* rhombohedral ordered In0.2Al0.8Sb in R3m, No. 160: r2SCAN formation energy -0.24 eV/atom
* rock-salt indium(III) nitride in Fm-3m, No. 225, biaxially strained by +0.75% in the (001) plane: LDA energy relative to the unstrained cell 1.384 meV/atom, mean in-plane stress, positive in tension 2.299 GPa
* rhombohedral ordered GaTe0.5S0.5 in R-3m, No. 166: PET-OMat-S (machine-learned potential) elastic constant C11 66.81 GPa, elastic constant C12 42.18 GPa, elastic constant C13 43.71 GPa, elastic constant C33 68.88 GPa, elastic constant C44 9.94 GPa
* SnP3 in R-3m: r2SCAN volume 21.2 Å³/atom [lab value: volume = 20.65 Å³/atom (diffraction)]
* monoclinic sodium nickelate: PBEsol density of states within about 0.2 eV of the Fermi level 0.247 states/eV per atom, mean Fermi velocity 1.374 10⁵ m/s, spin polarisation near the Fermi level 86.61 %, largest spin moment on one atom 0.701 μB [lab value: ordered moment = 1 μB (monoclinic Jahn-Teller distorted layered structure, powder, for Ni, neutron diffraction)]
* trigonal Cs4Au6S5 in P31m, No. 157, +1.5% [0001] uniaxial strain, lateral dimensions fixed: PBEsol computed band gap 2.21 eV
* Cd4ZnS3Se2 in R3m, +1.6% biaxial strain in the (0001) plane: MACE-MPA-0 (machine-learned potential) volume 27.1 Å³/atom
* monoclinic InGaS3 in C2/m, No. 12: rev-vdW-DF2 electron effective mass 0.12 m_e
* orthorhombic HfMo4CN4 in Imm2, No. 44: PET-MAD-S 1.6 (machine-learned potential) lowest optical phonon at the zone centre (negative if imaginary) -99.32 cm⁻¹
* trigonal magnesium germanium nitride in P3m1, No. 156: LDA elastic constant C33 300.9 GPa, elastic constant C44 59.31 GPa, Poisson's ratio (Hill average) 0.270, longitudinal speed of sound in a polycrystal 7.472 km/s, transverse speed of sound in a polycrystal 4.193 km/s, elastic Debye temperature 612.2 K
* orthorhombic Ge5SSe2Te2 in Imm2, No. 44: PET-MAD-S 1.6 (machine-learned potential) lowest optical phonon at the zone centre (negative if imaginary) -108.9 cm⁻¹
* bcc thallium metal: CHGNet 0.3.0 (machine-learned potential) energy relative to the hcp structure 5.10 meV/atom
* TaMo in Pm-3m: vdW-DF-cx density of states within about 0.2 eV of the Fermi level 0.594 states/eV per atom, mean Fermi velocity 7.969 10⁵ m/s, Drude plasma energy (mean over directions) 8.136 eV, resistivity times mean free path, ρλ (mean over directions) 6.693 10⁻¹⁶ Ω m²
* orthorhombic MgZn2SeTe2 in Imm2, No. 44, biaxially strained by -0.8% in the (001) plane: PBEsol longest distance from Te to its first shell of neighbours 2.753 Å, strain normal to the (001) plane 0.975 %
* L10 NiFe in P4/mmm, No. 123, (001) plane strained biaxially by +1%, remaining dimensions unchanged: PW91 density of states within about 0.2 eV of the Fermi level 0.650 states/eV per atom, mean Fermi velocity 4.465 10⁵ m/s, spin polarisation near the Fermi level -48.04 %, largest spin moment on one atom 2.696 μB [lab value: unstrained NiFe (alloy, Fm-3m): ordered moment = 2.6 μB (for Fe, neutron diffuse scattering)]
* LiAuO in Fddd: PBEsol computed smallest direct gap 0.696 eV
* silicon: HSEsol computed band gap 1.13 eV [lab value: band gap = 1.12 eV (diamond structure)]
* Sn3V2O8, sheet, +3.6% biaxial strain in its plane: revPBE computed band gap 2.43 eV
* rhombohedral IrCu6Al in R-3m, No. 166, (0001) plane strained biaxially by -3%, remaining dimensions unchanged: PBE density of states within about 0.2 eV of the Fermi level 0.487 states/eV per atom
* orthorhombic cobalt(II) chromate in Pnma, No. 62: PBEsol formation energy -1.48 eV/atom
* LaScBr4Cl2 in Pm, -0.75% uniaxial strain along [001]: r2SCAN (remark: doubtful: the cell may not be fully relaxed) lattice constant a 8.237 Å, lattice constant b 3.812 Å, lattice constant c 8.679 Å, density 3.841 g/cm³, mean distance to the nearest neighbour 2.799 Å, shortest distance from La to its first shell of neighbours 2.807 Å
* rhombohedral LaZrBr2 in R3m, No. 160: SCAN mean Fermi velocity 1.023 10⁵ m/s
* cubic ordered Sn0.625Ge0.375 in P-43m, No. 215, biaxially strained by -2.4% in the (001) plane: PBEsol density 5.739 g/cm³, mean distance to the nearest neighbour 2.659 Å, shortest distance from Sn to its first shell of neighbours 2.644 Å, longest distance from Sn to its first shell of neighbours 2.757 Å, strain normal to the (001) plane 2.302 %
* monoclinic ordered Ge0.25Si0.75O2 in C2, No. 5: PBE hole mass (harmonic mean over directions) 2.442 m_e